Computed values

Within DFT-PBEsol, Ba2CaRuO6 (space group I4/m, tetragonal) (remark: not the ground state) is found to have an average volume per atom of 14.2 A^3/atom.

Na2HgSiSSe3 (space group Cm, monoclinic) was studied in DFT-r2SCAN, where its average volume per atom equals 25.1 A^3/atom.

CsKMgPb (space group Amm2, orthorhombic) was studied in WC, where its average volume per atom equals 43.2 A^3/atom.

Within MACE-MPA-0 (machine-learned potential), Ca4Hf3O10 (space group I4/mmm, tetragonal) is found to have an average volume per atom of 14.0 A^3/atom.

Within rVV10, C4H8CuN2O4 (space group P21/c, monoclinic) is found to have an average volume per atom of 8.3 A^3/atom. Experimentally, it has a volume of 8.43 Å³/atom (298 K, diffraction).

Pb3HgSe2Te2 (space group R-3m, rhombohedral) was studied in DFT-PBEsol, where its average volume per atom equals 29.2 A^3/atom.

Within DFT-r2SCAN, manganese distannide (space group I4/mcm, tetragonal) ((110) plane strained biaxially by -1.2%) is found to have an average volume per atom of 21.1 A^3/atom. Measurements on unstrained MnSn2 (I4/mcm) find a volume of 19.94 Å³/atom (157 K, diffraction).

TiNbNi2Zn2 (space group P-3m1) was studied in DFT-r2SCAN, where its average volume per atom equals 13.4 A^3/atom.